Calculations on Ag2PbSnTe4 (space group I-4) (+1.6% biaxial strain in the (001) plane) with PBEsol yield an elastic strain energy of 1.396 meV per atom and a mean in-plane stress σ_∥ (positive = tensile) of 0.387 GPa.

Calculations on T′-phase Pr2CuO4 (biaxially strained by +0.8% in the (001) plane) with r2SCAN yield a magnetic moment per atom of 0.5 μ_B/atom.

With r2SCAN, we obtain for LiAlTi2O6 (space group Pmm2) (at 9 GPa) (remark: doubtful) a m_e* of 3.82 m_e.

With PBEsol, we obtain for corundum-type Ga2O3 (-2.4% uniaxial strain parallel to [11-20]) (remark: doubtful) a hole eff. mass (directional harmonic avg.) of 1.285 m_e.

Calculations on Fe4N (space group Pm-3m, cubic) with PBEsol yield a formation energy from the elements of -0.1 eV atom⁻¹. When it is measured, the formation enthalpy is -11.09 kJ/mol (298 K).

Calculations on LiC (space group Immm, orthorhombic) with PBEsol (remark: without LO-TO splitting) yield a maximum zone-center phonon frequency (no LO-TO splitting) of 1886 1/cm. Experiment gives it a highest zone-centre phonon of 1872 cm⁻¹ (powder, Raman at room temperature).

With PBE, we obtain for rock-salt ScN (space group Fm-3m, cubic) (applied [001]–[110] shear of +2.25%) an elastic strain energy of 2.967 meV per atom and a shear stress τ of 3.695 GPa.

Calculations on W2TeO9 (space group Cmmm) (+3% shear strain between [001] and [010]) with PBE0@PBE yield a calculated lowest direct band-gap energy E_dir of 3.673 eV.

With PET-MAD-S 1.6 (machine-learned potential), we obtain for Rb3TaO8 (space group I-42m, tetragonal) an average volume per atom of 17 Å3/atom. When it is measured, the volume is 16.76 Å³/atom (diffraction).

With PBE, we obtain for Ni4MgSn (space group P-6m2, hexagonal) (P = 10 GPa) an electronic DOS in a window of about ±0.2 eV centered on the Fermi energy of 0.603 states/eV per atom.

Calculations on Rb2Au2I5Cl (space group Cm) (-3% biaxial strain in the (100) plane, other dimensions held) with HSE06@PBE yield a calculated lowest direct band-gap energy E_dir of 0.800 eV.

With PBE0@PBE, we obtain for Cd5S4Se (space group Cm, monoclinic) (biaxially strained by +3% in the (010) plane) a calculated bandgap of 2.2 eV.